Computed values

At the mBEEF level, Mn1 Rh1 Sn1 Ti1 (space group No. 216) shows an electron effective mass m* of 1.84 mₑ.
At the rigid-ion Morse (force field) level, Ge1 O6 Si1 Sr2 (space group No. 4) shows a bulk modulus B0 of 29 GPa.
At the PBEsol level, Hg1 Pb3 Se3 Te1 (space group No. 160) (P = 6 GPa) shows a V/N of 24.1 Å^3/atom.
At the HISS level, Cu2 Pt3 (space group No. 166) (P = 8 GPa) shows an electronic DOS in a window of about ±0.2 eV centered on the Fermi energy of 0.397 states/eV per atom.
At the r2SCAN level, Ga4 In1 P5 (space group No. 160) (ε_[0001] = -2%, uniaxial) (remark: without LO-TO splitting) shows a highest phonon wavenumber at q = 0 (without LO–TO splitting) of 398 cm-1.
At the OFR2 level, GeC (space group R-3m) shows a calculated band gap of 0.57 eV.
According to WC, K2 Li1 Na1 Te2 (space group No. 115) has a V/N of 32.0 Å^3/atom.
According to r2SCAN, dicopper tin trisulfide (space group No. 44) has an a of 3.877 Å, a b-axis lattice constant of 11.49 Å, a lattice constant c of 5.384 Å, a volumetric mass density of 4.737 g/cm^3, a mean nearest-neighbor separation of 2.318 Å and a shortest center-to-vertex distance in the S coordination polyhedron of 2.291 Å. When Cu2SnS3 (cubic, F-43m) is measured, the density is 4.69 g/cm³ (X-ray density from lattice parameters).
According to r2SCAN, A15 Ta3Pt has an electronic DOS in a window of about ±0.2 eV centered on the Fermi energy of 1.116 states/eV per atom.
At the HISS level, NiAu5 (space group Cmmm) shows an electronic DOS in a window of about ±0.2 eV centered on the Fermi energy of 0.257 states/eV per atom.
At the PBEsol level, Au1 K1 P1 Rb1 (space group No. 11) shows a bulk modulus B0 of 23 GPa.
At the r2SCAN level, Ba2 Cu1 Ge6 Ni1 (space group No. 38) shows a longest Ge bond length in the first coordination shell of 2.749 Å.
At the SevenNet-l3i5 (machine-learned potential) level, Ge3 Pt2 Si1 (space group No. 224) shows a bulk modulus B0 of 116 GPa.
At the PET-OMAD-S (machine-learned potential) level, Al3 As1 B1 P3 (space group No. 25) shows a V/N of 18.5 Å^3/atom.
At the HSE06 level, O6 Pb1 Se1 Sr1 (space group No. 149) shows a calculated band gap of 3.12 eV.
At the N12 level, FrCs3Cl4 (space group Cmmm) shows a V/N of 43.7 Å^3/atom.
According to PBEsol+DMFT, TaMoS3Te (space group P3m1) (+1% biaxial strain in the (0001) plane) has a largest paramagnetic-state d-shell local moment at long times of 0.061 μB, a maximum short-time (τ = 0) d-shell moment of 1.750 μB and an effective mass enhancement of 1.008.
At the PBEsol level, Si1 Zn3 (space group No. 65) shows a V/N of 14.4 Å^3/atom.
At the PBEsol level, SrZnOTe (space group P63mc) (-1.5% biaxial strain in the (10-10) plane) shows a softest optical mode frequency at q = 0 (negative if unstable) of 44.14 cm-1, an ε∞ (isotropic average) of 6.238 and an isotropically averaged refractive index n(λ → ∞) of 2.498.
At the r2SCAN level, Sb2Te3 (space group Fdd2) shows a V/N of 35.4 Å^3/atom. Experimentally, Sb2Te3 (R-3m) has a volume of 31.24 Å³/atom (diffraction).
At the PET-OMAD-S (machine-learned potential) level, La1 P2 Y1 (space group No. 123) shows a shear sound speed (polycrystalline) of 2.732 km/s and a θD from elastic constants of 312.0 K.
According to HSE06, Au1 Mo1 Zr2 (space group No. 225) has an electronic DOS in a window of about ±0.2 eV centered on the Fermi energy of 0.692 states/eV per atom, a Fermi-surface average of vF of 4.382 10⁵ m/s, a Hill-averaged shear modulus GH of 55.00 GPa, a Young's modulus E in the Hill approximation of 147.9 GPa, a C11 of 219.1 GPa and a C12 of 127.9 GPa.
At the GFN1-xTB (tight binding) level, Ge3 Sn1 (space group No. 160) ((0001) plane strained biaxially by +1%) shows a V/N of 26.5 Å^3/atom.
At the r2SCAN level, Ni2 Si2 Yb1 (space group No. 139) ((100) plane strained biaxially by +1.5%) shows a volumetric mass density of 7.713 g/cm^3, a mean nearest-neighbor separation of 2.430 Å and a longest Yb bond length in the first coordination shell of 3.149 Å.
According to EAM (force field), MgNi3Ag2 (space group P-3m1) has a V/N of 15.3 Å^3/atom.
At the HSE06 level, BaCa3O4 (space group P4/mmm) shows a calculated lowest direct bandgap of 3.401 eV.
According to PET-OMat-S (machine-learned potential), Cu2 Ti3 (space group No. 139) has a softest optical mode frequency at q = 0 (negative if unstable) of 149.0 cm-1.
According to HISS, Al5 Ru3 (space group No. 99) has an electronic DOS in a window of about ±0.2 eV centered on the Fermi energy of 0.446 states/eV per atom.
According to r²SCAN+D3(BJ), Ge1 N4 Si1 Sr2 (space group No. 82) (remark: doubtful) has an electron effective mass m* of 1.35 mₑ.
At the LDA level, Al2 As2 In1 P1 (space group No. 156) (ε_[0001] = +1%, uniaxial) shows a calculated lowest direct bandgap of 0.698 eV.
According to optPBE-vdW, Mo1 Nb1 S1 Se3 (space group No. 156) has an electronic DOS in a window of about ±0.2 eV centered on the Fermi energy of 0.483 states/eV per atom.
According to PBEsol, CdZn2SSe2 (space group Cm) (+2% uniaxial strain along [100]) has a softest optical mode frequency at q = 0 (negative if unstable) of 52.59 cm-1.